Calculated properties

| formula | space group | case | method | remark | cell volume per atom [Å³ per atom] | observed |
|---|---|---|---|---|---|---|
| LiTiPdGa | F-43m | - | DFT (LDA) | - | 13.5 | - |
| Y2GaSb4 | P-4m2 | - | optB88-vdW | - | 28.3 | - |
| BeCd2O3 | Imm2 | -0.8% biaxial strain in the (001) plane | MACE-MPA-0+D3(BJ) (machine-learned potential) | - | 12.4 | - |
| Ta2Ti3Mn | R-3m | - | DFT-PBEsol | - | 15.5 | - |
| HfCu2Al | P6_3/mmc | - | r2SCAN+D3(BJ)-ATM | - | 14.8 | - |
| BeNaAgSiSe4 | I-4 | - | DFT (LDA) | - | 21.8 | - |
| CaIn2Ge2 | P-3m1 | - | DFT (r2SCAN) | - | 25.1 | - |
| BaWAs3 | C2/m | - | DFT (r2SCAN) | - | 29.0 | - |
| InGa2PAs2 | Cm | - | PET-OMat-S (machine-learned potential) | - | 24.6 | - |
| HfZr2As4 | I-42d | - | hybrid DFT (HSE06) | - | 19.1 | - |
| CuAgZnGeS4 | I-4 | - | PBEsol+D3(BJ) | - | 19.1 | - |
| Sn4SSe3 | R-3m | - | OFR2 | - | 25.7 | - |
| WPt | P4/nmm | - | DFT (LDA) | - | 15.0 | - |
| Ge2Sn4SiC | Amm2 | - | DFT-PBEsol | - | 24.8 | - |
| Ag2PbBr4 | C2/m | - | PET-MAD-S 1.6 (machine-learned potential) | - | 31.7 | - |
| Nb2Pb | I4/mmm | - | DFT (LDA) | - | 19.0 | - |
| Zr3As | Pm-3n | - | DFT (r2SCAN) | - | 20.3 | - |
| MgIr2Sn2 | P-3m1 | biaxially strained by +1.5% in the (11-20) plane | DFT (r2SCAN) | - | 19.1 | - |
| Rb2Na2MgZn3As4 | Fmm2 | - | DFT (r2SCAN) | - | 25.2 | - |
| LaSO | Cmce | - | r2SCAN+rVV10 | - | 19.3 | volume 19.43 Å³/atom (diffraction) |
| Zr2InGa | P4/mmm | - | r2SCAN-L | - | 20.4 | - |
| LiAgS | Cmme | - | hybrid DFT (HSE06) | - | 19.3 | - |
| wurtzite GaP | P6_3mc | biaxially strained by -0.75% in the (11-20) plane | GFN1-xTB (tight binding) | - | 22.3 | unstrained GaP (F-43m): volume 20.24 Å³/atom (diffraction) |
| Li2TeI6 | R-3 | - | optB88-vdW | - | 36.2 | - |
| Ti3Mo2Pt | P4/mmm | at p = 4 GPa | DFT (r2SCAN) | - | 15.3 | - |
| AgCuSi | P-6m2 | - | SevenNet-0 (machine-learned potential) | doubtful: it relaxed to a cell whose proportions differ from the given one's by over 8% | 15.4 | - |
| MgRuAgSi | F-43m | - | SevenNet-0 (machine-learned potential) | - | 14.8 | - |
| RbKBaSrCl6 | R3 | - | WC | - | 35.0 | - |
| Na2LaScSeS3 | Pm | biaxially strained by +2% in the (010) plane | hybrid DFT (HSE06) | - | 24.4 | - |
| TaNi2 | Fd-3m | - | DFT (LDA) | - | 12.2 | TaNi2 (I4/mmm): volume 13.23 Å³/atom (diffraction) |
| IrPt2Ag | Pmmm | - | optB88-vdW | - | 15.8 | - |
| HfTe2 | I4/mmm | - | r2SCAN+rVV10 | - | 25.7 | - |